{"compound": "zinc monoselenide", "lab value": "electronic permittivity 5.7", "method": "DFT (PBE)", "high-frequency dielectric constant ε∞": 7.37}
{"compound": "Cs3Nb2AsSe11", "space_group": "Cc", "method": "DFT (PBE)", "calculated min. direct gap [eV]": 1.27}
{"compound": "skutterudite CoAs3", "space_group": "Im-3", "lab value": "band gap 0.18 eV (skutterudite, polycrystal, hot-pressed, thermal gap from resistivity)", "method": "r2SCAN-L", "calculated band gap [eV]": 0.00}
{"compound": "In2Na2SiS6", "space_group": "Cc", "lab value": "band gap 3.27 eV (monoclinic)", "method": "HSEsol", "calculated band gap [eV]": 3.48}
{"compound": "ordered Ba0.9Sr0.1TiO3", "space_group": "P4", "method": "DFT (PBEsol)", "formation energy [eV/atom]": -3.22}
{"compound": "tetragonal barium titanium oxide", "system": "on the r2SCAN structure", "lab value": "band gap 3.3 eV (perovskite, approximate)", "method": "r2SCAN with independent particles and HSE06's gap, where absorption reaches 1 per μm", "remark": "by direct transitions alone, 0.46 eV above the indirect gap", "calculated Eg^opt [eV]": 3.77}
{"compound": "alpha-niobium(IV) oxide", "space_group": "I4_1/a", "lab value": "shear modulus 97.7 GPa (tetragonal, 298 K, Hill average from single-crystal constants, ultrasonic pulse), C44 94 GPa (single crystal, 293 K), C66 57 GPa (low-temperature phase (distorted rutile), at low temperature)", "method": "DFT (r2SCAN)", "isotropic shear modulus [GPa]": 91.4, "orientation-averaged Young's modulus [GPa]": 243, "stiffness matrix element C44 [GPa]": 91.8, "stiffness matrix element C66 [GPa]": 56.4}
{"compound": "germanium", "lab value": "static permittivity 16 (n-type)", "method": "hybrid DFT (HSE06)", "static εr": 15.8}
{"compound": "chromium diantimonide", "space_group": "Pnnm", "lab value": "ordered moment 1.94 μB (marcasite, for Cr, neutron diffraction)", "method": "revTPSS", "m_spin(Cr) [μB]": 2.61}
{"compound": "zinc aluminate spinel", "method": "r2SCAN0", "remark": "the highest of several", "LO(Γ) frequency [1/cm]": 862}
{"compound": "orthorhombic perovskite OsNaO3", "method": "BLYP", "remark": "in its own antiferromagnetic order", "magnetic moment [Bohr magnetons per atom]": 0.00}
{"compound": "Ti5Ge3", "space_group": "P63/mcm", "method": "vdW-DF2", "magnetic moment [Bohr magnetons per atom]": 0.00}
{"compound": "D022 TaPd3", "space_group": "I4/mmm", "lab value": "volume 15.01 Å³/atom (diffraction)", "method": "rVV10", "volume per atom [A^3/atom]": 15.9}
{"compound": "half-Heusler hafnium nickel stannide", "lab value": "a = 6.08 Å (half-Heusler, synchrotron powder XRD)", "method": "DFT (PBE)", "lattice parameter a [Å]": 6.117}
{"compound": "Sn3Zr5", "space_group": "P6_3/mcm", "method": "PET-OMATPES (a learned potential that was trained on r2SCAN), at its own relaxed structure and not DFT's", "volume per atom [A^3/atom]": 22.8}
{"compound": "Pb7O7BBr3", "space_group": "C2/c", "method": "HSE06, corrected for spin-orbit coupling", "formation energy [eV/atom]": -1.20}
{"compound": "hexagonal dipraseodymium trioxide", "lab value": "formation enthalpy -1810 kJ/mol, or -3.752 eV/atom (powder, 298.15 K, assessed solution calorimetry)", "method": "hybrid DFT (HSE06)", "formation energy [eV/atom]": -3.38}
{"compound": "antifluorite dimagnesium germanide", "method": "r2SCAN+D4", "volume per atom [A^3/atom]": 21.3}
{"compound": "chalcopyrite copper gallium ditelluride", "lab value": "formation enthalpy -168.2 kJ/mol", "method": "DFT (r2SCAN)", "formation energy [eV/atom]": -0.35}
{"compound": "Tl3PS4", "space_group": "Pnma", "system": "on the r2SCAN+rVV10 structure", "lab value": "band gap 2.0 eV (from S K emission and absorption edges, error 0.2 eV, X-ray emission and absorption)", "method": "LAK", "calculated band gap [eV]": 2.48}
{"compound": "M'-YTaO4", "space_group": "P2/c", "lab value": "a = 5.109, c = 5.296 Å (powder, synchrotron X-ray diffraction, on the paper's own axes)", "method": "vdW-DF-cx", "lattice parameter a [Å]": 5.111, "cell parameter along the b axis [Å]": 5.429, "cell length c [Å]": 5.295, "unit cell parameter beta [deg]": 96.62}
{"compound": "PbCuAsS3", "space_group": "Pmn21", "method": "r2SCANh", "remark": "of the electrons alone, at long wavelengths", "optical index n": 2.77, "linear birefringence": 0.104}
{"compound": "olivine-type Mg2GeSe4", "method": "BEEF-vdW", "lattice parameter a [Å]": 13.701, "cell parameter along the b axis [Å]": 7.964, "cell length c [Å]": 6.427}
{"compound": "tellurobismuthite (dibismuth tritelluride)", "lab value": "bulk modulus 32.5 GPa (alpha, rhombohedral tetradymite)", "method": "r2SCAN0, Reuss's bound, as under hydrostatic pressure", "bulk modulus B0 [GPa]": 16}